Measurements on unstrained BaSrMo2O8 (alloy, I41/a) find a highest zone-centre phonon of 892 cm⁻¹ (FT-Raman). DFT (PBEsol) gives BaSrMo2O8 (space group Pm) (+1.6% biaxial strain in the (100) plane) (remark: without LO-TO splitting) a highest zone-center phonon frequency of 907 cm⁻¹.
r2SCAN+D3(BJ) predicts that Cd6TiO8 (space group Fm-3m) (remark: without LO-TO splitting) has a highest zone-center phonon frequency of 584 cm⁻¹.
rVV10 gives TiSnTe4 (space group P3m1) (+1.5% equibiaxial strain in (0001), other strain components zero) (remark: without LO-TO splitting) a highest zone-center phonon frequency of 205 cm⁻¹.
optB88-vdW gives MgAu2SiTe4 (space group I-42m) (remark: without LO-TO splitting) a highest zone-center phonon frequency of 324 cm⁻¹.
SevenNet-0+D3(BJ) (machine-learned potential) gives Cs2YbCl4 (space group I4/mmm) (remark: without LO-TO splitting) a highest zone-center phonon frequency of 238 cm⁻¹.
DFT-LDA predicts that Ca6Se3O2 (space group C2/m) (remark: without LO-TO splitting) has a highest zone-center phonon frequency of 313 cm⁻¹.
DFT-LDA gives Cs2MgBrClI2 (space group Immm) (remark: without LO-TO splitting) a highest zone-center phonon frequency of 212 cm⁻¹.
HSE06 hybrid DFT predicts that L12 Ag3Mg (space group Pm-3m) (remark: without LO-TO splitting) has a highest zone-center phonon frequency of 210 cm⁻¹.
In experiments on unstrained SrWO4 (I41/a), the highest zone-centre phonon is 921 cm⁻¹ (room-temperature Raman scattering). r2SCAN meta-GGA gives scheelite SrWO4 (+0.8% axial strain in the [110] direction) (remark: without LO-TO splitting) a highest zone-center phonon frequency of 932 cm⁻¹.
GAM gives Mn3Ru (space group Pm-3m) (remark: doubtful; without LO-TO splitting) a highest zone-center phonon frequency of 222 cm⁻¹.
r2SCAN meta-GGA predicts that β-MoB (space group Cmcm) (+2.4% biaxial strain parallel to (100)) (remark: without LO-TO splitting) has a highest zone-center phonon frequency of 639 cm⁻¹.
r2SCAN meta-GGA gives Cs2K2OBr2 (space group I4/mmm) (remark: without LO-TO splitting) a highest zone-center phonon frequency of 255 cm⁻¹.
In experiments on NbS2 (3-layer polytype, R3m), the highest zone-centre phonon is 450 cm⁻¹ (Raman spectroscopy). HSE06+D3(BJ) predicts that 2H-NbS2 (space group P63/mmc) (remark: without LO-TO splitting) has a highest zone-center phonon frequency of 440 cm⁻¹.
r2SCAN meta-GGA predicts that brownmillerite Sr2In2O5 (space group Ima2) (+1.6% uniaxial strain along [100]) (remark: without LO-TO splitting) has a highest zone-center phonon frequency of 701 cm⁻¹.
MACE-MPA-0 (machine-learned potential) predicts that TaNbMoAl (space group P4mm) (remark: without LO-TO splitting) has a highest zone-center phonon frequency of 274 cm⁻¹.
Measurements on Li2O (Fm-3m) find a highest zone-centre phonon of 520 cm⁻¹ (antifluorite, powder, Raman spectroscopy). HSE06 hybrid DFT predicts that alpha-Li2O (remark: without LO-TO splitting) has a highest zone-center phonon frequency of 542 cm⁻¹.
DFT (PBEsol) predicts that Ge4Sn2S4TeSe (space group Cm) (-1.5% equibiaxial strain in (001), other strain components zero) (remark: without LO-TO splitting) has a highest zone-center phonon frequency of 251 cm⁻¹.
r2SCAN meta-GGA predicts that K2CrOCl5 (space group Cm) (remark: without LO-TO splitting) has a highest zone-center phonon frequency of 965 cm⁻¹.
HSE06 hybrid DFT gives WPt2Cu (space group P4/mmm) (+1.5% equibiaxial strain in (100), other strain components zero) (remark: without LO-TO splitting) a highest zone-center phonon frequency of 193 cm⁻¹.
When LuVO4 (I41/a) is measured, the highest zone-centre phonon is 830 cm⁻¹ (Raman). r2SCAN+D3(BJ)-ATM predicts that scheelite LuVO4 (remark: without LO-TO splitting) has a highest zone-center phonon frequency of 847 cm⁻¹.
MACE-MPA-0 (machine-learned potential) gives ScAgSSe (space group Cm) (-3% biaxial strain in the (010) plane) (remark: without LO-TO splitting) a highest zone-center phonon frequency of 285 cm⁻¹.
PET-MAD-S 1.6 (machine-learned potential) predicts that RbLi2H3 (space group Immm) (remark: without LO-TO splitting) has a highest zone-center phonon frequency of 994 cm⁻¹.
DFT (PBEsol) predicts that Mg4LaGa3 (space group P4/mmm) (remark: without LO-TO splitting) has a highest zone-center phonon frequency of 276 cm⁻¹.
PET-OMat-S (machine-learned potential) gives Mg3Pt2Cu (space group Cmmm) (remark: without LO-TO splitting) a highest zone-center phonon frequency of 312 cm⁻¹.
HSE06 hybrid DFT gives AuInTe4 (space group C2/m) (-1.5% biaxial strain parallel to (001)) (remark: without LO-TO splitting) a highest zone-center phonon frequency of 182 cm⁻¹.
DFT (PBEsol) gives Nb2TaMo (space group Pmmm) (remark: without LO-TO splitting) a highest zone-center phonon frequency of 238 cm⁻¹.
PET-OMat-S+D3(BJ) (machine-learned potential) predicts that AgSnP (space group R3m) (remark: without LO-TO splitting) has a highest zone-center phonon frequency of 382 cm⁻¹.
PET-OMat-S (machine-learned potential) gives Ba2PtAu (space group Amm2) (cell parameters taken from Ca2PtAu) (remark: without LO-TO splitting) a highest zone-center phonon frequency of 168 cm⁻¹.
N12 gives Ga2InAsSb2 (space group Imm2) (+3% axial strain in the [001] direction) (remark: without LO-TO splitting) a highest zone-center phonon frequency of 224 cm⁻¹.
r2SCAN meta-GGA predicts that Ba2LaNbO6 (space group I4/m) (remark: without LO-TO splitting) has a highest zone-center phonon frequency of 768 cm⁻¹.
r2SCAN meta-GGA gives K2NaLuF6 (space group I4/m) (remark: without LO-TO splitting) a highest zone-center phonon frequency of 506 cm⁻¹.
MACE-MPA-0 (machine-learned potential) gives PdAuNiSn2 (space group P3m1) (remark: without LO-TO splitting) a highest zone-center phonon frequency of 192 cm⁻¹.